Calculations on ordered Hf₀.₂₅Ti₀.₇₅O₂ in Pmm2 with PBE yield a formation energy of -3.1 eV per atom.
Calculations on PdPbO₂ in Imma (-0.75% [001] uniaxial strain) with r2SCAN (remark: doubtful) yield a density of states within about 0.2 eV of the Fermi level of 0.027 states/eV per atom.
Calculations on a 2D form of SnO (+1.6% in-plane biaxial strain) with PBE+D3 yield an electron affinity of 2.9 eV.
With PBE, we obtain for a 2D form of TiS₂ (constrained to the ZrS₂ lattice) a calculated band gap of 0.6 eV.
With PBEsol, we obtain for HfWTi3C5 in R3m (-0.5% biaxial strain in the (0001) plane) a density of states within about 0.2 eV of the Fermi level of 0.226 states/eV per atom, an energy relative to the unstrained cell of 0.972 meV/atom and a mean in-plane stress, positive in tension of -3.035 GPa.
With PBE+D3(BJ), we obtain for TlGaSeTe in P-6m2 (-1.5% uniaxial strain along [1-100]) a volume of 30 Å³ per atom.
Calculations on Co₂LiNaO₃ in P2₁2₁2₁ with PBE+U yield a largest spin moment on one atom of 2.590 μB.
Calculations on Au3Ag2In2Sn3 in Pm (at 3 GPa) with WC yield a density of states within about 0.2 eV of the Fermi level of 0.371 states/eV per atom.
Calculations on NiPtV in Imm2 (+2% strain along [100], no Poisson relaxation) with MACE-MPA-0 (machine-learned potential) yield an energy relative to the unstrained cell of 5.964 meV/atom and a uniaxial stress, positive in tension of 6.942 GPa.
Calculations on cubic CdS in F4̄3m with PBE yield a volume of 26 Å³ per atom. Experiment gives it a volume of 24.81 Å³/atom (diffraction).
With MACE-MPA-0 (machine-learned potential), we obtain for AlFeBi₂O₆ in C2/m (remark: without LO-TO splitting) a highest zone-center phonon of 636 cm⁻¹.
Calculations on GaAlSc₂O₆ in Cm (under 12 GPa) with MACE-MPA-0 (machine-learned potential) yield a volume of 11 Å³ per atom.